Crystal & Space group & Case & Theory & Remark & Result & expt. \\
\hline
Ge$_5$Si & P6$_3$mc, #186 & - & DFT (PBEsol) & - & shear modulus (Hill average) 48.71 GPa; Young's modulus (Hill average) 119.2 GPa; elastic constant C11 142.3 GPa; elastic constant C12 41.08 GPa; elastic constant C13 28.95 GPa; elastic constant C33 165.4 GPa & - \\
Hf$_2$N$_3$W & I4/mmm, #139 & - & DFT (r2SCAN) & - & resistivity times mean free path, ρλ (along c) 126.2 10⁻¹⁶ Ω m² & - \\
chalcostibite copper antimony disulfide & - & -2.4% biaxial strain in the (100) plane & DFT (r2SCAN) & - & volume 20.2 Å³ per atom & unstrained CuSbS2 (Pnma): volume = 20.69 Å³/atom (diffraction) \\
Pb$_7$Si & R3m, #160 & - & r2SCAN+SOC & - & theoretical band gap 0.00 eV & - \\
L12 Ni$_3$Sn & - & +3% biaxial strain in the (001) plane & PET-MAD-S 1.6 (machine-learned potential) & without LO-TO splitting & top optical phonon 245 cm⁻¹ & - \\
AlCo$_4$Ti$_3$ & Im-3m, #229 & - & DFT (r2SCAN) & - & volume 12.8 Å³ per atom & - \\
SRO (SrRuO$_3$) & I4/mcm, #140 & +2% uniaxial strain along [001] & DFT (r2SCAN) & without LO-TO splitting & top optical phonon 671 cm⁻¹ & - \\
PtTa & Cmcm, #63 & -1.5% biaxial strain in the (010) plane & PET-OMAD-S (machine-learned potential) & - & lowest optical phonon at the zone centre (negative if imaginary) 91.60 cm⁻¹ & - \\
CsKSSb$_2$Se$_3$ & P1, #1 & - & GAM & - & elastic Debye temperature 109.8 K & - \\
Pb5SnS2Te4 & Pm & -1.2% biaxial strain in the (100) plane & EV93 & - & theoretical smallest direct gap 0.788 eV & - \\
AsPd$_5$Sc & P4/mmm, #123 & - & DFT (PBEsol) & without LO-TO splitting & top optical phonon 250 cm⁻¹ & - \\
BaGa & R-3m, #166 & - & hybrid DFT (HSE06) & - & theoretical band gap 0.00 eV & - \\
Ca$_4$CdSi$_4$Zn$_3$ & Imm2, #44 & - & DFT (PBEsol) & - & bulk modulus 56 GPa & - \\
CuO$_4$V$_2$ & Fd-3m, #227 & - & DFT (r2SCAN) & not the ground state & energy of formation -2.16 eV per atom & - \\
TaNb5C3 & R3 & - & PET-MAD-S 1.6 (machine-learned potential) & - & bulk modulus 210 GPa & - \\
cinnabar-type mercuric telluride & - & +2% biaxial strain in the (11-20) plane & hybrid DFT (HSE06) & - & strain normal to the (11-20) plane -0.120 % & - \\